Computed values

| compound | space group | system | method | remark | net spin moment [μ_B/atom] | experimental value |
|---|---|---|---|---|---|---|
| Ir5CoAl6 | Cmmm | - | r²SCAN | - | 0.06 | - |
| NdO8Ta2Y | P2, monoclinic | - | GGA-PBEsol | - | 0.25 | - |
| FeI2 | P-3m1 | sheet, 3 layers | rev-vdW-DF2 | not the ground state | 1.33 | - |
| Fe2Ni3 | Immm | - | GGA-PBE | - | 1.45 | Fe0.4Ni0.6 (alloy, Fm-3m): saturation moment per atom = 1.45 μB |
| FePd | R-3m, rhombohedral | - | GGA-PBEsol | - | 1.61 | Fe0.5Pd0.5 (alloy, Fm-3m): saturation moment per atom = 1.586 μB |
| Au | - | (311)-oriented film, about 12 Å thick, with Fe for the outermost Au | GGA-PBE | - | 0.65 | - |
| L12 Ni3Fe | Pm-3m | (111) surface, 6.1 Å film | GGA-PBE | - | 1.24 | - |
| MnFeNi6 | P4/mmm | - | PBE+rVV10L | - | 1.21 | - |
| TiWNi2 | P4/mmm | (110) surface, 7.5 Å film | r2SCAN+rVV10 | - | 0.19 | - |
| MnPtS4 | P2/m, monoclinic | atomically thin sheet, 1 layer | DFT-LDA | - | 0.50 | - |
| AlTe4V | P2/m, monoclinic | atomically thin sheet, 2 layers | PBE+D3(BJ) | doubtful | 0.23 | - |
| W2Co5Mo | Cmmm | - | GGA-PBEsol | - | 0.19 | - |
| (1 1 0)-oriented CoFe2Rh surface | P4/mmm, tetragonal | 8.2 Å film | PW91 | - | 2.16 | - |
| NiAg | P4/mmm | - | GGA-PBE | - | 0.16 | - |
| Mn3Ge | P63/mmc | (0001) surface, 4.1 Å film | GGA-PBEsol | - | 0.67 | - |
| (1 1 0)-oriented Fe2NiPt surface | Pmmm, orthorhombic | 4.2 Å film | GGA-PBEsol | - | 1.83 | - |